DFT results

When Mo3ReS6Se2 [P-6m2] (+0.5% uniaxial strain along [1-100]) is calculated with PBE+D3(BJ), the total magnetic moment per atom is 0.0 μ_B/atom. We ran r2SCAN on cubic SrRuO3 (P = 12 GPa) (remark: not the ground state) and found that its total magnetic moment per atom is 0.4 μ_B/atom. When SrRuO3 (orthorhombic perovskite, Pnma) at ambient pressure is measured, the saturation moment per atom is 0.28 μB. When fcc Ni is calculated with WC, the total magnetic moment per atom is 0.6 μ_B/atom. Measurements on it find a saturation moment per atom of 0.62 μB (experimental value quoted from the CRC Handbook). When Sr2MnFeO6 [P4/mmm] (+2.25% shear strain between [110] and [001]) is calculated with r2SCAN+rVV10, the total magnetic moment per atom is 0.7 μ_B/atom. When orthorhombic CdCoF4 [Cmmm] (lattice fixed to that of MgCoF4) is calculated with mBJ, the total magnetic moment per atom is 0.5 μ_B/atom. When orthorhombic ReTiMo2Te8 [Pmm2] is calculated with rVV10, the total magnetic moment per atom is 0.0 μ_B/atom. When tetragonal OsFe2Pt [P4/mmm] is calculated with PBEsol, the total magnetic moment per atom is 0.0 μ_B/atom. When trigonal VSnSe4 [P-3m1] (lattice fixed to that of TaSnSe4) is calculated with PBE+D3(BJ), the total magnetic moment per atom is 0.2 μ_B/atom. When tetragonal SrBeTiPb2 [P4/nmm] is calculated with MS2 (remark: doubtful), the total magnetic moment per atom is 0.4 μ_B/atom. When Co3Cu [P-3m1] (+1.5% biaxial strain in the (11-20) plane) is calculated with PBEsol, the total magnetic moment per atom is 1.2 μ_B/atom. When orthorhombic MnZn2Te3 [Imm2] is calculated with LDA (remark: not the ground state), the total magnetic moment per atom is 0.8 μ_B/atom. We ran MS2 on L10 CoPt [P4/mmm] and found that its total magnetic moment per atom is 1.1 μ_B/atom. In the lab, it shows a net moment of 1.2 μB/atom.